Computed values

- orthorhombic Ba₂O₅W (Pnma), point defect Sc(W), 1 in 4: r2SCAN+D3(BJ) calculated width of the largest electronic gap close to E_F 2.128 eV, calculated highest occupied to lowest unoccupied eigenvalue gap 0.290 eV; vs measured: undoped Ba2O5W (Pnma): band gap = 3.9 eV (powder, UV-vis diffuse reflectance)
- (10-10) trigonal Hf₂N₃V surface (P-3m1), 8.1 Å film: r²SCAN (remark: doubtful) surface energy per unit area 2.52 J m⁻²
- trigonal Pt₂Sc₃ (P-3m1): r2SCAN+rVV10 (remark: doubtful: it includes the strain energy of another functional's geometry) formation enthalpy -1.16 eV per atom
- tetragonal CoNa₃O₂ (P4₂/mnm): HSE06 V/N 16.9 Å3/atom
- La4InTe3 (I4/mmm), neutral Te vacancy (site 1 of 2), 32-atom cell: r²SCAN electronic DOS in a window of about ±0.4 eV centered on the Fermi energy 0.542 states/eV per atom
- (110) monoclinic Co₂Mn₅ surface (C2/c), 7.9 Å film: GGA-PBEsol (remark: doubtful) magnetic moment 0.04 μB per atom
- Hf2In5 (P4/mbm), (100) surface, 10.2 Å film: r2SCAN+SOC work function 3.84 eV
- (11-20) trigonal AlGa₂Ni₂ surface (P-3m1), 4.0 Å film: GGA-PBEsol electronic DOS in a window of about ±0.2 eV centered on the Fermi energy 0.679 states/eV per atom